MACE-MPA-0 (machine-learned potential) gives Zr2WC3 in I4/mmm an average volume per atom of 12 A^3/atom. PET-OMat-S (machine-learned potential) predicts that CuNiSeTe in R3m has a ΔEf of -0.1 eV/atom. GFN1-xTB (tight binding) gives Ti2S3Se in P3m1 (remark: doubtful: it relaxed to a cell whose proportions differ from the given one's by over 8%) an average volume per atom of 18 A^3/atom. PET-OMat-S (machine-learned potential) gives Ru3Co2Ni in P-3m1 (remark: without LO-TO splitting) a highest phonon wavenumber at q = 0 (without LO–TO splitting) of 254 1/cm. PBE+D3(BJ) gives trigonal Se in P3221 (+3.6% biaxial strain in the (11-20) plane) a total energy per atom referenced to zero strain of 13.67 meV/atom and a mean in-plane normal stress in the tension-positive convention of 2.431 GPa. vdW-DF2 predicts that Sc4InAlN6 in Cm has an average electron effective mass of 0.50 mₑ. PW91 gives a 2D sheet of HfVSe4 (on the lattice of HfVS4) a magnetization M of 0.2 μB/atom. PBE+U gives anatase-type SnO2 a calculated E_gap of 1.4 eV. In the lab, SnO2 (rutile, P42/mnm) shows a band gap of 3.8 eV (powder, UV-vis-NIR diffuse reflectance). PBE0@PBE gives Ga4Te3S in P3m1 a calculated minimum direct energy gap of 1.264 eV. MS2 predicts that cubic RbPbI3 in Pm-3m has a directionally averaged hole effective mass (harmonic mean) of 0.116 mₑ. MACE-MPA-0 (machine-learned potential) gives anti-Ruddlesden–Popper Ca4As2O in I4/mmm a ΔEf of -1.8 eV/atom. DFT (PBEsol) predicts that BN in F-43m (+3% uniaxial strain along [111]) (remark: without LO-TO splitting) has a highest phonon wavenumber at q = 0 (without LO–TO splitting) of 1049 1/cm. Experimentally, unstrained BN (zinc blende (cubic), F-43m) has a highest zone-centre phonon of 1056 cm⁻¹ (Raman scattering). PET-OMat-S (machine-learned potential) predicts that Li2TiWO6 in R3 (at 6 GPa) has an average volume per atom of 10 A^3/atom. rVV10 predicts that Ti3Co3GeSi2 in P-62m (remark: doubtful: it includes the strain energy of another functional's geometry) has a ΔEf of -0.6 eV/atom. vdW-DF-C09 gives CuCoPtNi in Pmmm a calculated E_gap of 0.0 eV. DFT (LDA) gives PbSnSTe in Pmm2 (+1% biaxial strain in the (001) plane) a total energy per atom referenced to zero strain of 1.650 meV/atom and a mean in-plane normal stress in the tension-positive convention of 0.921 GPa. DFT (PBE) predicts that Nb2SiC in P4/mmm has an electronic density of states near the Fermi level (within about 0.2 eV) of 0.528 states/eV per atom and a mean carrier speed at the Fermi energy of 5.656 10⁵ m/s. DFT (PBEsol) gives PtSe in P4_2/mmc a C44 of 17.63 GPa, a VRH Poisson's ratio of 0.409, a polycrystalline longitudinal sound velocity of 3.758 km s⁻¹, an isotropic aggregate VS of 1.472 km s⁻¹, a Debye characteristic temperature from elastic data of 179.2 K and a mean carrier speed at the Fermi energy of 2.034 10⁵ m/s. DFT (PBE) gives V2Se5 in Pbam (at 10 GPa) an electronic density of states near the Fermi level (within about 0.4 eV) of 0.586 states/eV per atom, a spin polarisation of the electronic states near the Fermi level of 23.15 % and a largest single-site spin moment (m_max) of 1.134 μB. DFT (PBE) predicts that orthorhombic perovskite KNbO3 (+2% uniaxial strain along [100]) has a calculated E_gap of 2.0 eV. DFT (PBE) gives Ga4O4TeSe in Cmmm (remark: doubtful: it includes the strain energy of another functional's geometry) a ΔEf of -0.8 eV/atom. revPBE predicts that K2MgHfO4 in C2/m has an average electron effective mass of 0.79 mₑ. DFT (PBEsol) gives full-Heusler Ni2MnSb an average volume per atom of 13 A^3/atom. Measurements on it find a volume of 13.50 Å³/atom (diffraction). DFT (PBEsol) predicts that Pb3ZrRu2O9 in Cmmm has a ΔEf of -1.5 eV/atom.